Calculated properties

| Formula | Space group | System | observed | Method | Remark | Result |
|---|---|---|---|---|---|---|
| ordered PbS0.5Se0.5 | P4/nmm | +1.5% biaxial strain in (001), no Poisson relaxation | unstrained PbS0.5Se0.5 (alloy, Fm-3m): band gap 0.33 eV (300 K) | hybrid DFT (HSE06) | - | computed E_g (direct) 0.955 eV |
| ordered CsBr0.5I0.5 | P4/mmm | - | - | HSE06@PBE | - | computed band gap 4.55 eV |
| GaAlNP | Pmm2 | -0.5% strain applied along the [100] axis | - | TPSS | doubtful: it includes the strain energy of another functional's geometry | energy difference ΔE with respect to the unstrained lattice -0.030 meV/atom |
| aluminium oxide | R3m | under biaxial strain of -1% in the (0001) plane | unstrained Al2O3 (α, R-3c): band gap 8.7 eV (single crystal) | DFT (PBE) | - | computed E_g (direct) 4.164 eV |
| NaGaSi2O6 clinopyroxene | - | - | volume 10.44 Å³/atom (diffraction) | DFT (PBE) | - | volume per atom 10.9 Å³/atom |
| CsCl-type ruthenium monosilicide | - | - | - | SevenNet-l3i5 (machine-learned potential) | - | incompressibility 278 GPa |
| Pb2TiSnO6 | Pmm2 | - | - | DFT (PBE) | doubtful: it includes the strain energy of another functional's geometry | formation energy per atom -1.87 eV per atom |
| Au2ZnSnTe4 | I-42m | under +3.38% shear between [110] and [001] | - | PBEsol+D3 | doubtful: it includes the strain energy of another functional's geometry | energy difference ΔE with respect to the unstrained lattice 2.103 meV/atom |
| Co3NiB2 | Fmm2 | +1.5% strain applied along the [010] axis | - | DFT (PBEsol) | - | electronic density of states near the Fermi level (within about 0.2 eV) 1.187 states/eV per atom; spin polarization ratio near the Fermi energy -51.00 %; highest spin moment of any atom 0.877 μB |
| TaSe2 | P63/mmc | - | a = 3.43, c = 12.71 Å (diffraction), density 8.66 g/cm³ (2H) | PBE+D3(BJ) | - | unit-cell parameter a 3.425 angstrom; c lattice constant 12.69 angstrom; crystal density 8.728 g cm⁻³; mean nearest-neighbour (NN) spacing 2.596 angstrom |
| ordered In1.5Ga0.5O3 | R32 | 50% unlike-species pairs, R32 ordering | - | SevenNet-l3i5 (machine-learned potential) | - | energy relative to the ordered R3 structure 18.45 meV/atom |
| TaMoS4 | P-6m2 | under biaxial strain of +1% in the (0001) plane | - | DFT-LDA | - | electronic density of states near the Fermi level (within about 0.2 eV) 0.399 states/eV per atom |
| WMoTe4 | - | sheet | - | RPBE | - | ionization potential (IP) 4.65 eV |
| t-hafnium dioxide | - | +2% strain applied along the [001] axis | unstrained HfO2 (P21/c): volume 11.53 Å³/atom (diffraction) | DFT-LDA | - | volume per atom 10.7 Å³/atom |
| Sc2GaAl3N6 | P-1 | - | - | DFT (PBEsol) | doubtful: it includes the strain energy of another functional's geometry | configurational energy relative to the ordered C2/m structure containing 57% unlike pairs -21.10 meV/atom |
| CrZn13 | C2/m | - | - | DFT-LDA | - | computed band gap 0.00 eV |